Computed values

ZrCl (space group R3̄m, No. 166) | r2SCAN+rVV10 | volume 22.6 Å³/atom [measured: volume 22.37 Å³/atom (diffraction)]
TlSr8Cu15O16 (space group C2/m) | HSEsol | volume 14.6 Å³/atom